{"compound": "MgO", "space_group": "Fm-3m", "system": "-2.4% uniaxial strain along [111]", "method": "PET-OMat-S (machine-learned potential)", "volume [Å³ per atom]": 9.5, "experiment": "unstrained MgO (Fm-3m): volume 9.34 Å³/atom (300 K, diffraction)"}
{"compound": "SnSi₂", "space_group": "I4/mmm, no. 139", "method": "SevenNet-0 (machine-learned potential)", "energy relative to the I41/amd structure [meV/atom]": 15.66}
{"compound": "Mo₄S₅SeTe₂", "space_group": "P3m1, no. 156", "method": "DFT-LDA", "remark": "doubtful: it includes the strain energy of another functional's geometry", "energy of formation [eV per atom]": -0.80}
{"compound": "tetragonal BaTiO3", "space_group": "P4mm", "system": "-1% biaxial strain in the (001) plane", "method": "GGA-PBEsol", "volume [Å³ per atom]": 12.7, "experiment": "unstrained BaTiO3 (P4mm): volume 12.81 Å³/atom (298 K, diffraction)"}
{"compound": "TiWO5", "space_group": "I4mm", "method": "GGA-PBEsol", "energy of formation [eV per atom]": -2.41}
{"compound": "Ni₅Co₄Pd", "space_group": "P4/m, no. 83", "method": "GGA-PBEsol", "net moment [μB per atom]": 1.05}
{"compound": "ordered ScTe₀.₅Se₀.₅", "space_group": "P3m1, no. 156", "system": "-1.5% axial strain in the [1-100] direction", "method": "PBE+D3(BJ)", "density of states within about 0.4 eV of the Fermi level [states/eV per atom]": 0.592, "energy relative to the unstrained cell [meV/atom]": 1.346, "uniaxial stress, positive in tension [GPa]": -1.173}
{"compound": "ordered Ga₁.₅Al₀.₅O₃", "space_group": "Cm, no. 8", "method": "HSE06@PBE", "calculated smallest direct gap [eV]": 4.295, "experiment": "Ga1.5Al0.5O3 (alloy, monoclinic beta, C2/m): band gap 5.15 eV (film, XPS energy loss onset)"}
{"compound": "Mo₂ReS₆", "space_group": "P3m1, no. 156", "system": "ε_biax = -3% in the (0001) plane", "method": "PBE+D3(BJ)", "density of states within about 0.2 eV of the Fermi level [states/eV per atom]": 0.298, "largest spin moment on one atom [μB]": 0.001, "energy relative to the unstrained cell [meV/atom]": 17.04, "mean in-plane stress, positive in tension [GPa]": -5.881}
{"compound": "Ba₂LaCu₃O₇", "space_group": "Pmmm, no. 47", "method": "GGA-PBEsol", "volume [Å³ per atom]": 13.5}
{"compound": "Bi₂ScAlO₆", "space_group": "P4/mmm, no. 123", "method": "HSE", "calculated smallest direct gap [eV]": 2.185}
{"compound": "Pb₃SnTi₂O₉", "space_group": "P4/mmm, no. 123", "method": "GGA-PBE", "energy of formation [eV per atom]": -1.95}
{"compound": "Ba₂TiMnO₆", "space_group": "P4/mmm, no. 123", "method": "TPSS", "remark": "not the ground state", "calculated band gap [eV]": 0.00}
{"compound": "SrInGe", "space_group": "Pnma, no. 62", "method": "r²SCAN", "density of states within about 0.4 eV of the Fermi level [states/eV per atom]": 0.302}
{"compound": "ZrGe₃O₈", "space_group": "C222, no. 21", "system": "biaxially strained by -3% in the (100) plane, cell otherwise fixed", "method": "PET-OMat-S (machine-learned potential)", "energy relative to the unstrained cell [meV/atom]": 25.22, "mean in-plane stress, positive in tension [GPa]": -12.10}
{"compound": "In2AsSb", "space_group": "P-4m2", "method": "GGA-PBE", "density [g/cm³]": 5.364, "mean distance to the nearest neighbour [Å]": 2.763, "lattice constant a [Å]": 4.543, "lattice constant c [Å]": 12.79, "mean distance from the In site to its 4 nearest neighbours [Å]": 2.779}
{"compound": "GeVCSn", "space_group": "P3m1, no. 156", "system": "in the GeSiCSn lattice", "method": "LAK", "density of states within about 0.2 eV of the Fermi level [states/eV per atom]": 0.331, "spin polarisation near the Fermi level [%]": 72.48, "largest spin moment on one atom [μB]": 1.466}
{"compound": "Rb₂Te", "space_group": "P6₃/mmc, no. 194", "system": "pressurized to 3 GPa", "method": "GGA-PBE", "mean electron mass [electron masses]": 0.25}
{"compound": "In4GaP4As", "space_group": "Imm2", "method": "GFN1-xTB (tight binding)", "elastic Debye temperature [K]": 258.5}
{"compound": "ordered Cd₀.₅Zn₀.₅Se", "space_group": "P3m1, no. 156", "method": "WC", "volume [Å³ per atom]": 25.6}
{"compound": "GeBiSbTe₄", "system": "two-dimensional crystal, ε_biax = +3% in plane", "method": "PBE0@PBE", "remark": "doubtful", "ionization potential [eV]": 5.39}
{"compound": "KAlF4", "space_group": "I-4m2", "method": "PET-MAD-S 1.6 (machine-learned potential)", "lowest optical phonon at the zone centre (negative if imaginary) [cm⁻¹]": -51.88}
{"compound": "SnPtTe₄", "space_group": "P2/m, no. 10", "method": "PBE+D3(BJ)", "mean distance from the Te site to its 3 nearest neighbours [Å]": 2.859}
{"compound": "Ta4CrC5", "space_group": "R-3m", "method": "GGA-PBEsol", "remark": "doubtful", "density of states within about 0.2 eV of the Fermi level [states/eV per atom]": 0.361}
{"compound": "RuCrCl6", "system": "sheet", "method": "HSE", "remark": "doubtful", "work function [eV]": 6.27}
{"compound": "MoReSn2S8", "space_group": "Pmm2", "system": "+1% uniaxial strain along [001], other dimensions held", "method": "DFT-LDA", "density of states within about 0.4 eV of the Fermi level [states/eV per atom]": 0.362}
{"compound": "Mg₅ZnO₆", "space_group": "C2/m, no. 12", "system": "ε_biax = -1% in the (001) plane", "method": "GGA-PBE", "mean electron mass [electron masses]": 0.33}
{"compound": "In₂GaAlSb₄", "space_group": "R3m, no. 160", "method": "GGA-PBEsol", "energy of formation [eV per atom]": -0.07}
{"compound": "TiSiO₄", "space_group": "P-6m2, no. 187", "system": "+2% axial strain in the [1-100] direction", "method": "PET-OMAD-S (machine-learned potential)", "volume [Å³ per atom]": 20.6}
{"compound": "VZr₂N₃", "space_group": "I4/mmm, no. 139", "method": "GGA-PBE", "density of states within about 0.2 eV of the Fermi level [states/eV per atom]": 0.511, "spin polarisation near the Fermi level [%]": 32.91, "largest spin moment on one atom [μB]": 1.474, "Drude plasma energy (mean over directions) [eV]": 5.631, "Drude plasma energy (in the basal plane) [eV]": 6.470, "Drude plasma energy (along c) [eV]": 3.378}
{"compound": "GaAlN2", "space_group": "P4/mmm", "system": "-0.8% biaxial strain in the (001) plane", "method": "GGA-PBEsol", "energy relative to the unstrained cell [meV/atom]": 1.576, "mean in-plane stress, positive in tension [GPa]": -3.524}
{"compound": "WTi₃N₄", "space_group": "P-3m1, no. 164", "method": "WC", "calculated band gap [eV]": 0.00}